DFT results

r²SCAN predicts that Co1 Er1 Sn1 in Pnma has an E_f of -0.5 eV per atom. r2SCAN+rVV10 predicts that Ga1 N2 Zr4 in Cmcm has a bulk modulus B of 180 GPa. r²SCAN predicts that Ca1 F1 P1 Ru1 in P4/nmm has a Wulff shape elongation of 1, an equilibrium morphology flatness of 1.346, a relative area of the most exposed facet family in the Wulff construction of 31 %, an area-averaged γ of the equilibrium crystal shape (ECS) of 1.24 J m⁻², an E_f of a 5 nm nanoparticle of -2.083 eV per atom and an ECS sphericity of 0.93. Measurements on F6 Pa1 Rb1 (Cmme) find a volume of 17.73 Å³/atom (diffraction). r2SCAN+rVV10 gives F6 Pa1 Rb1 in Cmme a volume of 18 Å³/atom. Measurements on Sr3Al2O6 (Pa-3) find a formation enthalpy of -3544.7 kJ/mol (298 K). r2SCAN+rVV10 predicts that tristrontium aluminate in P2_1/c has an E_f of -3.2 eV per atom. HSE06 gives Ca2 F2 O2 in P-3m1 a calculated bandgap energy of 5.5 eV. r2SCAN+rVV10 predicts that interstitial B in InGa7Sb8 in F-43m has an Eb of one added B atom of -3.67 eV and a relaxation volume of one B interstitial of 31.0 Å^3. r2SCAN+rVV10 gives Hf2 Te1 in P4/nmm an E_f of -0.6 eV per atom. r²SCAN predicts that Hf1 Mn4 P2 in P4_2/mnm has a largest local moment of 2.28 μ_B, a magnetisation μ0M of 0.00 T, a modulus of the electron spin polarization P(EF) of 0.00 % and an energetic preference for ferromagnetism over the lowest-lying alternative ordering of -97 meV per magnetic atom. r2SCAN+rVV10 gives Ag1 Cd1 In1 Po3 in Cm a magnetic moment of 0.0 Bohr magnetons per atom. DD-r2SCANH with spin-orbit coupling gives monoclinic rubidium tantalate a calculated bandgap energy of 6.6 eV. Experiment gives YSb (NaCl type, Fm-3m) a formation enthalpy of -53 kcal/mol. r²SCAN gives CsCl-type yttrium antimonide (spin polarisation off) an E_f of -0.9 eV per atom. r²SCAN predicts that Al3 Pt9 Sm2 in C2/c has a volume of 17 Å³/atom. HSE06 predicts that Cs2 Cu1 Nb1 S4 in Fddd has a calculated smallest direct gap of 3.37 eV and a calculated band gap with SOC of 2.97 eV. the study of doping limits (r2SCAN, against HSE06's band edges) gives 4H-silicon carbide in P6_3mc a CBM energy minus n-type Fermi-level pinning energy of -1.26 eV, a Fermi-level limit for hole doping, measured upward from the top of the valence band of -0.67 eV and a lesser of the p-type doping limit above EV and the n-type doping limit below EC of -1.26 eV. r²SCAN predicts that Bi1 Sr2 in I4/mmm has a magnetic moment of 0.0 Bohr magnetons per atom.